Computed values

Compound; Symmetry; Case; Functional; Remark; Result; observed
PtAg3Ga4; R3; -; DFT (LDA); doubtful: it includes the strain energy of another functional's geometry; E_f -0.16 eV per atom; -
Lu2SiSe; #166; -; HISS; -; "C33 136.0 GPa; C44 61.14 GPa; Hill-averaged Poisson ratio 0.207; longitudinal sound speed in the polycrystalline material 4.171 km s⁻¹; transverse elastic wave velocity in the polycrystal 2.536 km s⁻¹; elastic Debye temperature θ_D 291.7 K"; -
LaBi (lanthanum bismuthide); #123; at 6 GPa; TM; -; theoretical electronic band gap 0.00 eV; LaBi (NaCl type, Fm-3m) at ambient pressure: band gap 0 eV (a metal, no gap)
Nb2O5 (niobium pentoxide); #51; -1% isotropic strain within the (001) plane; DFT-r2SCAN; -; "maximum first-shell O–neighbour separation r_max 2.152 Å; out-of-plane strain ε_⊥ for the (001) orientation 0.625 %"; -
C6H2Br2N2O; P212121; at 2 GPa; PET-OMat-S+D3(BJ) (machine-learned potential); -; mean atomic volume 12.5 Å^3/atom; C6H2Br2N2O (P212121) at ambient pressure: volume 13.87 Å³/atom (200 K, diffraction)
PbCuSc; #186; -; WC; -; average DOS within approximately ±0.2 eV of the Fermi level 0.208 states/eV per atom; -
ZrHf3CN2; #160; uniaxially strained by +4.5% along [11-20], zero transverse strain; PET-OMAD-S (machine-learned potential); -; "E_strain 27.25 meV per atom; uniaxial normal stress (compression negative) 13.87 GPa"; -
Te (tellurium); #15; -; rev-vdW-DF2; -; mean atomic volume 36.6 Å^3/atom; Te (P3121): volume 33.99 Å³/atom (diffraction)
Ti3SiC4; P-6m2; -; r2SCAN+rVV10; -; E_f 0.13 eV per atom; -
IrTaTi2; #131; -; PET-MAD-S 1.6 (machine-learned potential); -; E_f -0.58 eV per atom; -
CaPt2GaPb; P4/nmm; -1.6% biaxial strain in the (001) plane; v2-sregTM; -; average DOS within approximately ±0.2 eV of the Fermi level 0.474 states/eV per atom; -
Ni8CoFe3; #65; under biaxial strain of +1.5% in the (001) plane, other dimensions fixed; r2SCAN+rVV10; -; magnetization M 1.39 Bohr magnetons per atom; -